Q: What does r²SCAN give for La2RhIrB2 [P21]?
A: The volume is 19 Å³/atom.

Q: What does r²SCAN give for SrAl2O(BO3)2 [R32]?
A: The volume is 14 Å³/atom.
As measured, SrAl2O(BO3)2 (R32) has a volume of 13.84 Å³/atom (diffraction).

Task: estimate the r²SCAN result for Au3Sn2Si3P6 [I-43m, #217].
Answer: volume 20 Å³/atom

Task: estimate the r²SCAN result for Mg5ZnSb4 [Pm].
Answer: volume 25 Å³/atom

Task: estimate the HSE result for InAl3N4 [Pmn21].
Answer: volume 11 Å³/atom

Q: What does r²SCAN give for TlLa2VMo2O12 [P4/nbm]?
A: The volume is 15 Å³/atom.

Q: What does r²SCAN give for YSi3O [P-3m1, #164]?
A: The volume is 18 Å³/atom.

Q: What does r²SCAN give for NiGe2 [Fm-3m, #225]?
A: The volume is 15 Å³/atom.